Calculated properties

formula	space group	case	method	remark	result	observed
Ba2ZrTiO6	P4/mmm	+2% uniaxial strain along [001]	PET-OMAD-S (machine-learned potential)	-	E(ε) − E(0) 4.073 meV/atom; uniaxial stress (+ tensile, − compressive) 4.696 GPa	-
Ba2O8Si2Zr	#100	biaxially strained by -3% in the (001) plane	GGA-PBE	-	E(ε) − E(0) 17.70 meV/atom; mean in-plane stress σ∥ (positive = tensile) -5.936 GPa	-
L10 NiPd	#123	P4/mmm ordered phase, 67% dissimilar pairs	LDA	-	net magnetization 0.48 Bohr magnetons per atom	-
ordered In0.25Ga0.75Sb	#156	-	GGA-PBEsol	-	volume 30.1 Å³ per atom	-
Nb3O8W	#12	-	r²SCAN	-	lattice constant a 9.915 Å; unit-cell edge length b 5.663 Å; c-axis length 4.951 Å; ρ 7.055 g/cm3; ⟨dNN⟩ 1.996 Å; β (conventional cell) 90.19 degrees	-
AgCl6CrCs2	#164	uniaxially strained by -2% along [11-20]	GGA-PBE	-	net magnetization 0.30 Bohr magnetons per atom	-
zirconium germanate (ZrGeO4)	#31	-	PBE+U	-	mh* (harmonic average over directions) 1.827 m_0	-
BaNa2S2	#164	-	LDA	-	elastic Debye temperature θD 303.3 K	-
PbZn4Se5	R3m	-	B3LYP	-	computed direct band gap 2.191 eV	-
HfSSe3Zr	#156	biaxially strained by +0.75% in the (0001) plane	PBE+D3(BJ)	-	E(ε) − E(0) 1.118 meV/atom; mean in-plane stress σ∥ (positive = tensile) 1.048 GPa	-
Al5CuNi4	#187	-	LDA	-	volume 12.0 Å³ per atom	-
ordered Ga0.5Al0.5As	#8	(100) biaxial strain, ε∥ = +1.6%, ε⊥ = 0	GGA-PBEsol	-	mh* (harmonic average over directions) 0.167 m_0; mean in-plane stress σ∥ (positive = tensile) 2.644 GPa	-
Fe3Pd	#221	-	GGA-PBEsol	not the ground state; doubtful: the cells may be in different spin or electronic states, so their differences needn't come from the stated change	net magnetization 1.93 Bohr magnetons per atom	-
HgMg2O4Zn	#99	-	SevenNet-l3i5 (machine-learned potential)	-	stiffness matrix element C44 19.49 GPa; Hill-averaged Poisson ratio 0.364; polycrystalline longitudinal sound velocity 4.838 km s⁻¹; vt (polycrystal) 2.236 km s⁻¹; elastic Debye temperature θD 329.2 K	-
GaInO6Y2	#146	under 16 GPa pressure	PBE0@PBE	-	computed direct band gap 5.668 eV	-
Ga2B3P5	Imm2	+1.2% uniaxial strain along [001]	r²SCAN	-	mh* (harmonic average over directions) 0.274 m_0	-
ZrHfO4	P-4m2	+2% biaxial strain in the (001) plane	GGA-PBE	-	computed energy band gap 3.89 eV	-
BiFe2O6Ru	#146	under 5 GPa pressure	GGA-PBE	not the ground state	volume 11.6 Å³ per atom	-
Ga7P8Y	#156	-	MACE-MPA-0 (machine-learned potential)	without LO-TO splitting	top zone-centre optical mode 361 cm^-1	-
hexagonal LaCl3	P63/m	-0.8% biaxial strain in the (0001) plane	GGA-PBE	-	volume 27.0 Å³ per atom	-
Al2B2N3Sb	#187	-	optB88-vdW	-	ΔEf 1.91 eV/atom	-
C3GeSi3Sn	#160	-	GGA-PBEsol	-	N(E) within ~0.2 eV of EF 0.139 states/eV per atom	-
BiCl6Cs2In	#123	+3% [110]/[001] shear strain	LDA	-	computed energy band gap 0.00 eV	-
AuN2Ta	#166	-	GGA-PBE	-	ΔEf -0.45 eV/atom	-
germanium monosulfide (GeS)	-	nanosheet, uniaxial ΔL/L0 = +0.8% along the in-plane direction orthogonal to a shortest lattice vector	GGA-PBE	-	ionisation energy 4.54 eV	-
fluorite-type purple plague	-	-	PW91	-	volume 18.6 Å³ per atom	volume = 18.00 Å³/atom (diffraction)
ordered Hg0.5Mg0.5S	#156	-	GGA-PBEsol	doubtful	⟨ε∞⟩ 6.728	-
HfO8Ti2V	#6	uniaxial ε_[100] = +2.4%, ε⊥ = 0	r²SCAN	-	highest spin moment of any atom 0.787 Bohr magnetons; E(ε) − E(0) 5.037 meV/atom; uniaxial stress (+ tensile, − compressive) 6.132 GPa	-
SnGe3O8	C2	-	GGA-PBEsol	-	ρ 4.228 g/cm3; ⟨dNN⟩ 1.774 Å; lattice constant a 6.954 Å; unit-cell edge length b 6.964 Å; c-axis length 7.536 Å; β (conventional cell) 90.14 degrees	-
Sr2TiNbO6	P4/mmm	-	r²SCAN	-	N(E) within ~0.2 eV of EF 0.192 states/eV per atom	-
cubic zinc sulfide	-	-	GGA-PBE	-	volume 20.2 Å³ per atom	volume = 19.09 Å³/atom (diffraction)
thallium(I) oxide (Tl2O)	-	nanosheet, biaxial strain ε∥ = -1.5%	GGA-PBE	-	E(ε) − E(0) 2.177 meV/atom; mean in-plane 2D stress (positive = tensile) -0.644 N/m	-